First-principles data

compound  space group  case  experiment  theory  result
TiRh₃Al₂  C2/m, #12  -  -  r2SCAN meta-GGA  shear elastic modulus 98 GPa; E 255 GPa
Zr₈O₂N₇  P3̄m1, #164  -  -  r2SCAN meta-GGA  shear elastic modulus 96 GPa; E 235 GPa
bismuthinite (Bi₂S₃)  Pnma, #62  -  density 6.81 g/cm³ (bismuthinite, mineral, from specific gravity), cohesive energy 1393.7 kJ/mol, or 2.8889 eV per atom (298 K, standard enthalpy of atomisation)  r2SCAN meta-GGA  ρ 6.55 g/cm^3; energy relative to competing phases -82 meV/atom; cohesive energy 3.11 eV per atom
HfZr₂GeO₈  I4̄2m, #121  -  -  r2SCAN meta-GGA  bulk modulus B0 224 GPa
CsHf₆Te₂  Cmce, #64  -  -  r²SCAN+rVV10  formation enthalpy -0.45 eV per atom
YBi₂Cu₃O₃Se₃  Pmmn, #59  -  -  r2SCAN meta-GGA  formation enthalpy -1.21 eV per atom
Fe₁₁Ti(PO₄)₈  P1, #1  -  -  r²SCAN+U  max. atomic moment 3.49 Bohr magnetons; saturation magnetic polarisation Js 0.04 T; energetic preference for ferromagnetism over the lowest-lying alternative ordering -14 meV per magnetic atom
Mn₅AlB₆  Pmmm, #47  -  -  r2SCAN meta-GGA  formation enthalpy -0.38 eV per atom
Ca₅Y₄Ge₁₀  Amm2, #38  -  -  r2SCAN meta-GGA  ρ 4.80 g/cm^3; energy relative to competing phases 26 meV/atom; cohesive energy 4.25 eV per atom; electronic density of states at the Fermi level N(EF) 0.31 per eV per atom
BaSrScO₃Cl  P4̄2₁m, #113  -  -  r2SCAN meta-GGA  average volume per atom 18.0 Å3/atom
YPdAu  I4mm, #107  (001) facet  -  r2SCAN meta-GGA  surface energy γ 1.27 J m-2
WO₃  R3c, #161  -  WO3 (P21/c): formation enthalpy -847.9 kJ/mol (298 K)  r²SCAN+U  formation enthalpy -2.20 eV per atom
Ga₃AsP₂  Cmc2₁, #36  Hᵢ center  -  the study of a defect (r²SCAN, against HSE06's band edges)  defect formation energy for a midgap Fermi level, minimized over the allowed atomic chemical potentials 2.24 eV
AgZn₂AlS₄  I4̄2m, #121  (102) facet  -  r2SCAN meta-GGA  surface energy γ 0.56 J m-2
Zr₆O₂N₅  R3̄m, #166  -  -  r2SCAN meta-GGA  mean specific surface energy of the Wulff polyhedron 0.36 J m-2; relative area of the most exposed facet family in the Wulff construction 82 %; flatness of the equilibrium crystal shape 10.03; elongation of the equilibrium crystal habit 1; sphericity of the Wulff shape 0.43
Na₂CaP₂O₇  P1̄, #2  -  -  r2SCAN meta-GGA  shear elastic modulus 28 GPa; E 70 GPa
BaHgS₂  I4/mcm, #140  -  -  r²SCAN+rVV10  calculated electronic band gap 2.03 eV
AgFeO₂  Pna2₁, #33  -  AgFeO2 (3-layer polytype, R-3m): optical gap 1.82 eV (powder, diffuse reflectance)  HSE06 hybrid DFT  calculated electronic band gap 2.14 eV
Li₄Zn₂GaNbS₈  P4̄2m, #111  -  -  r2SCAN meta-GGA  net magnetic moment μ 0.00 μB per atom
Nb₃WIr₂Pt₆  Pmm2, #25  -  -  DFT (PBEsol)  formation enthalpy -0.61 eV per atom
LiMgZnBeScSe5  P1  -  -  r2SCAN meta-GGA  bulk modulus B0 56 GPa
Y₂TaAlC₂  P6₃/mmc, #194  -  -  r2SCAN meta-GGA  formation enthalpy -0.51 eV per atom
Cu₂InAlTe₄  I4̄2m, #121  Hᵢ center  -  r²SCAN, against HSE06's band edges  EC − ED 0.54 eV; EA − EV 0.62 eV; depth of the defect's deepest level from the nearer band edge 0.54 eV; formation energy of interstitial H⁺ with the Fermi level at the valence band maximum 1.28 eV
Ac2MgO4  I4/mmm  -  -  r2SCAN meta-GGA  bulk modulus B0 141 GPa